{"compound": "hcp copper", "system": "-0.8% equibiaxial strain in (0001)", "method": "GFN1-xTB (tight binding)", "lowest zone-centre optic mode frequency (negative when imaginary) [cm⁻¹]": 63.56}
{"compound": "TaMoC2", "space_group": "P-6m2", "method": "GGA-PBEsol", "density of states within about 0.2 eV of the Fermi energy [states/eV per atom]": 0.433, "Fermi velocity averaged over the Fermi surface [10⁵ m/s]": 5.798}
{"compound": "Mg2AsI", "space_group": "R3m, no. 160", "method": "PBE+D3(BJ)", "ΔE_f [eV atom⁻¹]": -0.65}
{"compound": "Ti3CaSr2O9", "space_group": "P4/mmm, no. 123", "system": "pressurized to 1.5 GPa", "method": "PET-MAD-S 1.6 (machine-learned potential)", "V/N [A^3/atom]": 11.7}
{"compound": "Al6GaP7", "space_group": "Cm, no. 8", "method": "GGA-PBEsol", "remark": "doubtful", "effective mass of electrons [m_e]": 0.32}
{"compound": "ordered Mg0.25Zn0.75S", "space_group": "Pm-3m, no. 221", "method": "GGA-PBE", "remark": "doubtful", "density of states within about 0.2 eV of the Fermi energy [states/eV per atom]": 0.073}
{"compound": "GeAl2", "space_group": "P-3m1", "method": "PET-MAD-S 1.6 (machine-learned potential)", "V/N [A^3/atom]": 16.7}
{"compound": "zinc telluride", "space_group": "P63mc, no. 186", "system": "+1% equibiaxial strain in (0001)", "method": "LDA", "V/N [A^3/atom]": 28.3, "measured": "unstrained ZnTe (F-43m): volume = 28.22 Å³/atom (diffraction)"}
{"compound": "MnTe", "space_group": "P63/mmc", "method": "PBEsol+SOC", "remark": "doubtful", "density of states within about 0.2 eV of the Fermi energy [states/eV per atom]": 0.421}
{"compound": "hexagonal perovskite cesium magnesium trichloride", "system": "-2.4% equibiaxial strain in (0001)", "method": "GGA-PBE", "out-of-plane strain ε_⊥ for the (0001) orientation [%]": 0.404}
{"compound": "WCS", "space_group": "C2/m, no. 12", "method": "r²SCAN", "V/N [A^3/atom]": 11.9}
{"compound": "Sn2CGe", "space_group": "P-4m2, no. 115", "method": "PET-OMat-S (machine-learned potential)", "lowest zone-centre optic mode frequency (negative when imaginary) [cm⁻¹]": 74.34}
{"compound": "cadmium niobate", "space_group": "Fd-3m, no. 227", "method": "GGA-PBE", "calculated smallest valence-to-conduction band gap at the same k-point [eV]": 2.341}
{"compound": "titanium orthosilicate", "space_group": "P2, no. 3", "system": "+1.5% equibiaxial strain in (100)", "method": "PBEsol+U", "remark": "doubtful", "hole effective mass m_h* harmonically averaged over directions [m_e]": 2.563}
{"compound": "AlIn6N2As5", "space_group": "Cm, no. 8", "method": "GGA-PBEsol", "V/N [A^3/atom]": 23.1}
{"compound": "ordered Ga0.75Al0.25As", "space_group": "R3m, no. 160", "method": "PET-MAD-S 1.6 (machine-learned potential)", "V/N [A^3/atom]": 22.8}
{"compound": "zinc-blende BeS", "space_group": "F-43m", "method": "GGA-PBEsol", "V/N [A^3/atom]": 14.2}
{"compound": "LaPt2GePb", "space_group": "Pmm2, no. 25", "method": "LDA", "density of states within about 0.2 eV of the Fermi energy [states/eV per atom]": 0.580}
{"compound": "TaZrC2", "space_group": "R-3m, no. 166", "system": "+1.2% shear deformation between [0001] and [1-100]", "method": "r2SCAN+rVV10", "density of states within about 0.2 eV of the Fermi energy [states/eV per atom]": 0.277, "Fermi velocity averaged over the Fermi surface [10⁵ m/s]": 7.622}
{"compound": "ordered In0.75Ga0.25Sb", "space_group": "Pmm2, no. 25", "method": "GGA-PBE", "V/N [A^3/atom]": 35.2}
{"compound": "Mo", "space_group": "Im-3m", "method": "revPBE", "density of states within about 0.2 eV of the Fermi energy [states/eV per atom]": 0.625, "Fermi velocity averaged over the Fermi surface [10⁵ m/s]": 7.831}
{"compound": "HfSn3O8", "space_group": "Pm", "system": "+0.8% uniaxial strain along [100]", "method": "PBE0", "calculated smallest valence-to-conduction band gap at the same k-point [eV]": 4.707}
{"compound": "indium(II) selenide", "system": "two-dimensional structure, biaxially strained in plane by +2.4%", "method": "vdW-DF-C09", "E_strain [meV atom⁻¹]": 8.627, "average in-plane stress (tensile positive) [N/m]": 1.547}
{"compound": "RuNi", "space_group": "P4/mmm, no. 123", "method": "PET-OMat-S (machine-learned potential)", "ΔE_f [eV atom⁻¹]": 0.17}
{"compound": "ordered Ga0.5Al0.5N", "space_group": "Pmc21, no. 26", "method": "GGA-PBE", "V/N [A^3/atom]": 11.2}
{"compound": "ordered Si0.5Sn0.5", "space_group": "Pm-3m, no. 221", "method": "GFN1-xTB (tight binding)", "ΔE (vs. Cm phase) [meV atom⁻¹]": -8.55}
{"compound": "ordered GeS0.5Se0.5", "space_group": "R-3m, no. 166", "method": "r²SCAN", "ΔE_f [eV atom⁻¹]": -0.14}
{"compound": "SnHf2S3Se3", "system": "two-dimensional structure", "method": "GGA-PBE", "calculated smallest valence-to-conduction band gap at the same k-point [eV]": 0.879}
{"compound": "SnAl2BaO6", "space_group": "R32, no. 155", "method": "GGA-PBEsol", "remark": "doubtful: the gap is so narrow that the bands may be inverted", "effective mass of electrons [m_e]": 0.16}
{"compound": "BVSi2", "space_group": "R3m, no. 160", "method": "MACE-MPA-0 (machine-learned potential)", "V/N [A^3/atom]": 11.9}
{"compound": "PdTiSi2", "space_group": "P21/m, no. 11", "system": "-0.8% equibiaxial strain in (100)", "method": "revPBE", "density of states within about 0.2 eV of the Fermi energy [states/eV per atom]": 0.343}
{"compound": "InB5N3P3", "space_group": "P3m1, no. 156", "method": "r2SCAN+D3(BJ)", "V/N [A^3/atom]": 10.1}